Within PET-OMAD-S (machine-learned potential), Pt2TiZn [Fm-3m] is found to have a ΔEf of -0.73 eV per atom.
FeRuS4 [P2/m] (+1.5% biaxial strain in the (010) plane, other dimensions held) was studied in GGA-PBEsol, where its ⟨dNN⟩ equals 2.262 Å, its minimum distance from Fe to its nearest neighbors equals 2.243 Å and its distance from iron to the furthest atom in its first coordination sphere equals 2.261 Å.
Ga4Se3S [P3m1] was studied in PBE+rVV10L (remark: doubtful: it includes the strain energy of another functional's geometry), where its ΔEf equals -0.58 eV per atom.
Ta3Ge2Si4 [C2] (-2% uniaxial strain along [100]) was studied in GGA-PBE, where its cell volume per atom equals 15.0 Å3/atom.
Within SCAN, PbC [R-3m] is found to have a D(E) averaged from about 0.2 eV below to about 0.2 eV above EF of 0.327 states/eV per atom and an avg. Fermi velocity vF of 7.991 10⁵ m/s.
In2Zn2O5 [P63/mmc] was studied in PBEsol+D3, where its theoretical lowest direct bandgap equals 0.854 eV.
AlGa2PAs2 [I-4m2] was studied in r²SCAN, where its hole effective mass (harmonic mean over directions) equals 0.208 m0.
SiGe2C [P-4m2] (+1% uniaxial strain along [100]) was studied in PET-MAD-S 1.6 (machine-learned potential) (remark: without LO-TO splitting), where its highest phonon wavenumber at q = 0 (without LO–TO splitting) equals 582 1/cm.
Within r²SCAN, MgO (at 10 GPa) is found to have a cell volume per atom of 8.8 Å3/atom. In experiments on MgO (Fm-3m) at ambient pressure, the volume is 9.35 Å³/atom (300 K, diffraction).
Within MEAM (force field), Cu3Co2 [R-3m] (+0.5% biaxial strain in the (0001) plane) is found to have a strain-induced change in total energy of 0.516 meV per atom and an average in-plane normal stress (+ tensile, − compressive) of 1.412 GPa.
HfN [Fm-3m] (on the lattice of InN) was studied in PW91, where its bulk modulus equals 163 GPa. Experiment gives unstrained HfN (rock salt, Fm-3m) a bulk modulus of 306 GPa.
Within GGA-PBEsol, Au4Pd [C2/m] (-1.5% biaxial strain in the (010) plane) is found to have a distance from palladium to the furthest atom in its first coordination sphere of 2.974 Å and an out-of-plane strain normal to (010) of 2.347 %.
Within GGA-PBE, Cu3MgO4 [P-43m] (at 16 GPa) is found to have a total magnetic moment per atom of 0.28 Bohr magnetons per atom.
Al2GaPAs2 [P3m1] (at 2 GPa) was studied in GW (G0W0 from PBE), where its theoretical lowest direct bandgap equals 2.212 eV.
Within GGA-PBEsol, PbO [Fm-3m] is found to have a ΔEf of -1.05 eV per atom. Experiment gives PbO (β (yellow)) a formation enthalpy of -51.94 kcal/mol (298 K).
Cs6Cr2O5 [Cm] (+0.5% uniaxial strain along [100]) was studied in GGA-PBE, where its distance from chromium to the furthest atom in its first coordination sphere equals 1.855 Å and its average transverse strain equals -0.084 %.